First-principles data

[PET-MAD-S 1.6 (machine-learned potential)] Cd4S3Te [Amm2]: mean atomic volume = 27.6 Å3/atom
[SevenNet-l3i5+D3(BJ) (machine-learned potential)] bismuth oxide Bi2O3 [R3m, No. 160]: mean atomic volume = 19.7 Å3/atom [experiment: Bi2O3 (P-421c): volume 16.88 Å³/atom (diffraction)]
[rVV10] NiAs-type TiSe [P63/mmc], +2% biaxial strain in the (11-20) plane: mean atomic volume = 18.3 Å3/atom [experiment: unstrained TiSe (P63/mmc): volume 17.06 Å³/atom (diffraction)]
[PET-OMat-S+D3(BJ) (machine-learned potential)] Hg3S2Se [Cmc21]: mean atomic volume = 27.1 Å3/atom
[PBEsol] ordered SnS0.5Se0.5 [I4_1/amd, No. 141], at a pressure of 2 GPa: mean atomic volume = 24.3 Å3/atom
[BLYP] LaPd2Ga3 intermetallic [P6/mmm, No. 191]: mean atomic volume = 20.0 Å3/atom [experiment: volume 18.29 Å³/atom (diffraction)]
[r²SCAN] mercury hafnium fluoride HgHfF6 [R-3, No. 148] (remark: doubtful: it relaxed to a cell whose proportions differ from the given one's by over 8%): mean atomic volume = 16.3 Å3/atom
[HSE06] ordered HgSe0.5S0.25Te0.25 [Amm2, No. 38]: mean atomic volume = 30.0 Å3/atom
[LDA] zinc blende Si0.5Ge0.5, uniaxial [001] strain of +2.4%: mean atomic volume = 21.0 Å3/atom
[PBEsol] B1 MgTe: mean atomic volume = 25.8 Å3/atom [experiment: MgTe (P63mc): volume 33.00 Å³/atom (diffraction)]
[HISS] WAl5 [R32]: mean atomic volume = 15.0 Å3/atom
[vdW-DF3-opt2] titanium niobium selenide TiNbSe4 [P2/m, No. 10]: mean atomic volume = 21.5 Å3/atom
[r2SCAN+SOC] Au3Ag2In intermetallic [P-6m2, No. 187]: mean atomic volume = 18.2 Å3/atom
[PBEsol] Ga3B4P7 [I-4m2, No. 119], biaxially strained by -2% in the (100) plane: mean atomic volume = 14.4 Å3/atom
[PET-OMAD-S (machine-learned potential)] indium selenide In3Se [R-3m, No. 166]: mean atomic volume = 26.0 Å3/atom
[PET-MAD-S 1.6 (machine-learned potential)] KCdCl2Br [P4/mmm, No. 123]: mean atomic volume = 29.6 Å3/atom
[LDA] Zr2MoPd intermetallic [P4/mmm, No. 123]: mean atomic volume = 17.5 Å3/atom
[HSE06] PtRh2Cu intermetallic [Cmmm, No. 65]: mean atomic volume = 13.7 Å3/atom
[MACE-MPA-0 (machine-learned potential)] In5P2As3 [I-4m2]: mean atomic volume = 28.4 Å3/atom
[r²SCAN] Cd5HgSe2Te4 [C2, No. 5]: mean atomic volume = 33.1 Å3/atom
[r²SCAN] copper indium gallium sulfide CuInGa4S8 [P-42m, No. 111]: mean atomic volume = 21.4 Å3/atom
[LDA] Al2BP2As [I-4m2, No. 119], biaxially strained by -0.8% in the (001) plane: mean atomic volume = 17.4 Å3/atom
[PBEsol] Ba3SrNb2O9 [P-3m1], +2% uniaxial strain along [11-20]: mean atomic volume = 15.6 Å3/atom [experiment: unstrained Ba3SrNb2O9 (P63/mmc): volume 16.33 Å³/atom (diffraction)]
[BEEF-vdW] RhPt4Au4 intermetallic [I4/mmm, No. 139]: mean atomic volume = 16.9 Å3/atom